First-principles data

(010) ordered Mg0.5Zn0.5Se surface in Pmc21, 21.3 Å slab by HSE06 => E_vac − E_CBM 3.49 eV
ordered Hf0.25Zr0.75P in Pm-3m, neutral C_i center, simulation box of 32 atoms by HISS => density of states N(E) averaged over approximately E_F ± 0.4 eV 0.335 states/eV per atom
TiHf2Se3Te3 in P3m1 by MS-PBEl (remark: doubtful) => density of states N(E) averaged over approximately E_F ± 0.4 eV 0.252 states/eV per atom
(110) ordered MgSe0.5Te0.5 surface in P4/mmm, 8.6 Å slab by HSE06 => surface energy γ 0.24 J m-2
SiO2 (silica) in P212121, Be_Si center (site 2 of 2), 12.5% Be doping by r²SCAN+rVV10 => net spin magnetisation per cell 2 μB, maximum local spin moment 0.431 μB
RaTe (radium telluride) in Fm-3m, (110) surface, 12.6 Å slab by SCAN+rVV10 => surface energy γ 0.61 J m-2
ZrHf2Co6Si6 in C2/m, neutral Co_Si center (site 1 of 3), 30-atom cell, μ_i = μ_i(pure element) by PBEsol => formation energy E_f 2.07 eV
(111) ordered W0.5Mo0.5 surface in Fd-3m, 3.6 Å slab by TM => density of states N(E) averaged over approximately E_F ± 0.2 eV 2.047 states/eV per atom
Ga4Ni2CoCa in R-3m by r2SCAN => cell volume per atom 15.6 Å3/atom
Sc2Cu2Bi in P4/mbm, (101) surface, 5.0 Å film by PBEsol => density of states N(E) averaged over approximately E_F ± 0.2 eV 0.970 states/eV per atom
(100) Au6La surface in C2/c, 7.7 Å slab by PBEsol (remark: doubtful) => density of states N(E) averaged over approximately E_F ± 0.2 eV 0.286 states/eV per atom
Nb4ZnSnC2 in P-6m2 by PET-MAD-S 1.6 (machine-learned potential) => polycrystalline shear modulus in the Voigt-Reuss-Hill approximation 69.90 GPa, Young's modulus E in the Hill approximation 180.4 GPa, C11 231.2 GPa, C12 81.99 GPa, C13 119.7 GPa, C33 186.7 GPa
Zn2MgO3 in Pm, neutral V_Mg center (site 2 of 2), 24-atom cell, μ_i = μ_i(pure element) by HSE06 (remark: doubtful: it includes the strain energy of another functional's geometry) => formation energy E_f 9.03 eV
Te2Se in P63mc, sheet, 2 layers by r²SCAN+D4 (remark: doubtful) => E_vac − E_VBM 5.86 eV
FeMg2O4 in Fddd, neutral Fe_Mg center, simulation box of 28 atoms by PBEsol (remark: doubtful: it relaxed to a cell whose proportions differ from the given one's by over 8%) => density of states N(E) averaged over approximately E_F ± 0.4 eV 0.394 states/eV per atom, degree of spin polarisation around E_F 47.84 %, net spin magnetisation per cell 20.22 μB, maximum local spin moment 3.437 μB
PtPd3 in P-6m2, Cu substituting for Pt, 1 in 9 by HSE06 (remark: doubtful: it includes the strain energy of another functional's geometry) => substitution energy E_sub -0.36 eV
ScY5AsS5 in P1 by r2SCAN => mean separation ⟨d⟩ between yttrium and its 6 closest neighbors 2.779 angstrom
CuHgSI in Pna21 by PET-OMat-S (machine-learned potential) => cell volume per atom 27.2 Å3/atom; vs observed: volume = 26.18 Å³/atom (diffraction)
(101) PtTa2 surface in I4/mcm, 12.0 Å slab by HSE06 (remark: doubtful: it includes the strain energy of another functional's geometry) => surface energy γ 2.81 J m-2
Ta2CSi in P63/mmc, neutral C-on-Si antisite, 32-atom cell by r2SCAN => density of states N(E) averaged over approximately E_F ± 0.4 eV 0.331 states/eV per atom
MnGa2O4 in C2/m, (110) surface, 11.5 Å film by r²SCAN+rVV10 (remark: not the ground state) => E_vac − E_CBM 3.87 eV
IrCa2Sr in Cmcm by PET-MAD-S 1.6 (machine-learned potential) => polycrystalline shear modulus in the Voigt-Reuss-Hill approximation 15.55 GPa, Young's modulus E in the Hill approximation 39.05 GPa, Poisson's ratio (Voigt–Reuss–Hill average) 0.256, speed of sound (longitudinal, polycrystalline) 3.136 km/s, transverse wave speed c_T in a polycrystalline solid 1.796 km/s, elastic Debye temperature θ_D 189.1 K
CrSeI in Pmmn by rVV10 => incompressibility 30 GPa
ZrTi4NbN6 in P3m1, neutral N vacancy (site 3 of 6), 48-atom cell, from the pure elements by mBEEF (remark: doubtful: it includes the strain energy of another functional's geometry) => formation energy E_f 2.74 eV